r²SCAN run on PtGa in P2_13, neutral antisite Pt on the Ga sublattice (Pt_{Ga}), 32-atom simulation cell (remark: doubtful) finished: average DOS within approximately ±0.4 eV of the Fermi level = 0.343 states/eV per atom
r²SCAN run on Hf3Se5S, Te-for-S substitution (Te_{S}) in a sheet, 1-in-4 replacement finished: ionisation energy = 5.93 eV
PET-OMat-S (machine-learned potential) run on LaH3 in Fm-3m, (110) surface, 5.8 Å film finished: surface energy σ = 0.86 J/m^2
BLYP+D3(BJ) run on Sn3S2Se4 in P3m1, neutral Sn vacancy (site 3 of 3), 36-atom cell, from the pure elements (remark: doubtful: it includes the strain energy of another functional's geometry) finished: formation energy E_f = 3.09 eV
HSE run on GeCrTe3, atomically thin sheet finished: calculated widest band gap in the vicinity of the Fermi level = 0.975 eV, calculated energy gap between occupied and unoccupied states = 0.975 eV, maximum local spin moment = 3.362 Bohr magnetons
HSE run on BiSbTe3, neutral vacant Te site (Vac_{Te}) (next to 2 Bi and 1 Sb) in a sheet, 20-atom simulation cell (remark: doubtful) finished: calculated widest band gap in the vicinity of the Fermi level = 0.713 eV
GGA-PBEsol run on barium metatitanate (BaTiO3) in C222_1, neutral Ti self-interstitial (Ti_{i}), 30 atoms per supercell, pure elements as reference (remark: doubtful) finished: formation energy E_f = 3.14 eV
LDA run on 2H-plumbous iodide in P-3m1, atomically thin sheet, thickness of 3 layers finished: CBM depth below vacuum = 4.26 eV
GGA-PBEsol run on lithium fluoride (LiF) finished: mean atomic volume = 8.2 A^3/atom [observed: volume = 8.17 Å³/atom (diffraction)]
r2SCAN+rVV10 run on (100) ordered Ge0.75Si0.25 surface in C2/m, 19.5 Å thick hydrogen-passivated film (remark: doubtful: it includes the strain energy of another functional's geometry) finished: E_surf with the bulk solid and H2 molecules as reference states = 0.422 J/m^2
GGA-PBE run on indium monoantimonide (InSb), (110) facet, slab thickness = 4.6 Å (remark: doubtful: it includes the strain energy of another functional's geometry) finished: surface energy σ = 0.28 J/m^2
r²SCAN run on (010) In2AlPAs2 surface in Imm2, slab thickness = 12.5 Å finished: avg. NN distance r_NN = 2.491 Å, film thickness measured between the outermost atomic centers = 10.74 Å, shortest interatomic contact = 2.435 Å